First-principles data

formula	symmetry	case	experimental value	theory	remark	maximum zone-center phonon frequency (no LO-TO splitting) [cm-1]
Al1 Ba1 Ge1	P-6m2, #187	-	-	MACE-MPA-0 (machine-learned potential)	without LO-TO splitting	283
Ge1 Si1	Ama2, #40	+2% uniaxial strain along [010], other dimensions held	Si0.5Ge0.5 (diamond-type random alloy, Fd-3m): highest zone-centre phonon 490 cm⁻¹ (film, 300 K, Raman scattering)	MACE-MPA-0 (machine-learned potential)	without LO-TO splitting	384
Al3 Ga1 N4	P3m1, #156	-	-	PET-MAD-S 1.6+D3(BJ) (machine-learned potential)	without LO-TO splitting	824
Hf1 S1 Se1	P3m1, #156	-	-	optB88-vdW	without LO-TO splitting	294
orthorhombic perovskite BaZrS3	-	-	-	DFT-PBEsol	without LO-TO splitting	363
B1 ZnO	-	-0.5% biaxial strain in the (001) plane	unstrained ZnO (P63mc): highest zone-centre phonon 551.7 cm⁻¹ (single crystal, 10 K, inelastic neutron scattering)	DFT-PBEsol	without LO-TO splitting	253
Al2 As1 Sb1	R3m, #160	+0.75% biaxial strain in the (0001) plane	-	MACE-MPA-0 (machine-learned potential)	without LO-TO splitting	328
cubic SrTiO3	Pm-3m, #221	-3% biaxial strain in the (111) plane, other dimensions held	unstrained SrTiO3 (cubic perovskite, Pm-3m): highest zone-centre phonon 544 cm⁻¹ (single crystal, 300 K, infrared ellipsometry)	DFT-PBEsol	without LO-TO splitting	627
zinc-blende ZnTe	-	-	highest zone-centre phonon 177 cm⁻¹ (zinc blende, single crystal, 300 K, off-resonance Raman)	DFT-PBE	without LO-TO splitting	170
N1 Nb1	P6_3/mmc, #194	on the lattice of HfN	-	DFT (r2SCAN)	without LO-TO splitting	616
Au1 Sb1 Te2	R-3m, #166	-	-	MACE-MPA-0 (machine-learned potential)	without LO-TO splitting	121
As1 In4 P2 Sb1	R3m, #160	-	-	MACE-MPA-0 (machine-learned potential)	without LO-TO splitting	304
P1 Y1	Fm-3m, #225	on the lattice of YAs	-	DFT-PBE	without LO-TO splitting	195
B2 TiRu	Pm-3m	+1% uniaxial strain along [001]	-	SevenNet-l3i5 (machine-learned potential)	without LO-TO splitting	151
Cr2 Sn1 V1	Fm-3m, #225	-	-	DFT-PBEsol	doubtful; without LO-TO splitting	264
Al2S2Te	I41md	-	-	SevenNet-0 (machine-learned potential)	without LO-TO splitting	430